Ta5WC6 [C2/m, #12] by DFT-r2SCAN => length of lattice vector a 10.42 Å, lattice parameter b 3.142 Å, c lattice constant 8.896 Å
SrLaRh5As2 [P4/mmm], Ce substituting for La, 1 in 4 by DFT-PBEsol => length of lattice vector a 4.174 Å, c lattice constant 9.183 Å, ⟨dNN⟩ (dopant site, 12-fold coordination) 2.888 Å, relative change in volume per atom -0.622 %
HfSn2S2Se4 [Cm, #8] by rev-vdW-DF2 => length of lattice vector a 13.98 Å, lattice parameter b 3.764 Å, c lattice constant 8.827 Å, crystallographic density Dx 5.860 g/cc, average nearest-neighbor distance ⟨dNN⟩ 2.645 Å, conventional unit cell angle β 103.8 deg
L12 Fe3Pt by DFT-PBEsol => length of lattice vector a 3.672 Å, crystallographic density Dx 12.16 g/cc, average nearest-neighbor distance ⟨dNN⟩ 2.596 Å, average distance from Pt to its 12 nearest neighbors 2.596 Å; vs expt.: a = 3.87 Å (diffraction)
Pd3Au2In2 [R-3m], Zn substituting for Au, 1 in 8 by DFT-r2SCAN => length of lattice vector a 4.540 Å, c lattice constant 20.39 Å, ⟨dNN⟩ (dopant site, 11-fold coordination) 2.844 Å, relative change in volume per atom -0.750 %
Ta5Rh [P4/mmm, #123], tin dopant on a tantalum site (SnTa) (site 2 of 3), on 1 of 20 sublattice sites by DFT-r2SCAN => length of lattice vector a 3.265 Å, c lattice constant 9.759 Å, ⟨dNN⟩ (dopant site, 14-fold coordination) 3.011 Å, relative change in volume per atom 0.530 %
fergusonite GdTaO4 [C2/c, #15], zinc dopant on a tantalum site (ZnTa), on 1 of 8 sublattice sites by DFT-PBEsol => length of lattice vector a 6.997 Å, lattice parameter b 10.99 Å, c lattice constant 5.078 Å, ⟨dNN⟩ (dopant site, 4-fold coordination) 1.946 Å, relative change in volume per atom -0.206 %
VRuNiGa [I-4m2] by DFT-r2SCAN => length of lattice vector a 3.832 Å, c lattice constant 6.900 Å